Calculated properties

* TiW<sub>2</sub>Ga<sub>3</sub> (Cmmm): MACE-MPA-0 (machine-learned potential) Hill shear modulus 43.98 GPa, E<sub>Hill</sub> 122.0 GPa, Poisson's ratio ν<sub>H</sub> in the Hill approximation 0.387, isotropic aggregate V<sub>P</sub> 4.638 km/s, transverse acoustic velocity v<sub>T</sub> in polycrystalline form 1.995 km/s, elastic-constant Debye temperature T<sub>D</sub> 268.3 K
* manganese monogermanide (MnGe) (P6/mmm): DFT (r2SCAN) bulk modulus 127 GPa; vs measured: MnGe (cubic B20, P213): bulk modulus 106 GPa (powder, neutron diffraction under pressure)
* C<sub>2</sub>Cl<sub>2</sub>FNS (P2<sub>1</sub>2<sub>1</sub>2<sub>1</sub>), +3.6% biaxial strain in the (001) plane: PET-MAD-S 1.6+D3(BJ) (machine-learned potential) elastic strain energy 1.932 meV atom⁻¹, mean in-plane normal stress in the tension-positive convention 0.382 GPa
* Co<sub>3</sub>RuAg<sub>6</sub>Cu<sub>6</sub> (Pm), +0.5% uniaxial strain along [100]: hybrid DFT (HSE06) total magnetic moment per atom 0.50 μB/atom
* Mn6Cu2In (Immm): DFT (PBEsol) (remark: not the ground state; doubtful; without LO-TO splitting) highest optical phonon frequency at Γ 351 cm^-1
* tetragonal calcium titanium trioxide (I4/mcm), -3% biaxial strain in the (001) plane: PET-OMat-S (machine-learned potential) elastic strain energy 20.43 meV atom⁻¹, mean in-plane normal stress in the tension-positive convention -9.965 GPa
* C<sub>46</sub>H<sub>54</sub>Si<sub>2</sub> (P-1), at 2 GPa: mBEEF CBM effective mass 3.05 m_e
* Ag<sub>9</sub>Cu (C2/m), -1% uniaxial strain along [001]: optB88-vdW DOS near E<sub>F</sub> (about ±0.2 eV) 0.248 states/eV per atom
* corundum-type dititanium trioxide (R-3c), +3% uniaxial strain along [1-100]: DFT (r2SCAN) mean lateral strain ε<sub>lat</sub> -0.970 %
* C6H6O7 (P212121), at 2 GPa: DFT-LDA (remark: doubtful) CBM effective mass 5.09 m_e
* beta-plumbous oxide (Pbcm): r2SCAN+D3(BJ) cell volume per atom 19.4 Å^3/atom; vs measured: volume 19.30 Å³/atom (diffraction)
* NaCl-type stannous selenide: DFT-LDA bulk modulus 59 GPa; vs measured: SnSe (Pnma): bulk modulus 31 GPa (isothermal)
* Ag2ZnAlTe4 (C2, No. 5): DFT (PBEsol) cell volume per atom 29.4 Å^3/atom
* Ga<sub>7</sub>N<sub>3</sub>As<sub>4</sub> (R3m): hybrid DFT (HSE06) calculated energy band gap 0.00 eV
* YSc<sub>2</sub>Ge<sub>4</sub> (Immm): OFR2 DOS near E<sub>F</sub> (about ±0.2 eV) 0.349 states/eV per atom
* ordered Ta<sub>0.5</sub>Nb<sub>0.5</sub>Co<sub>2</sub> (F-43m): MACE-MPA-0 (machine-learned potential) minimum optical phonon frequency ω<sub>min</sub> at the Γ point (imaginary modes negative) 72.10 cm^-1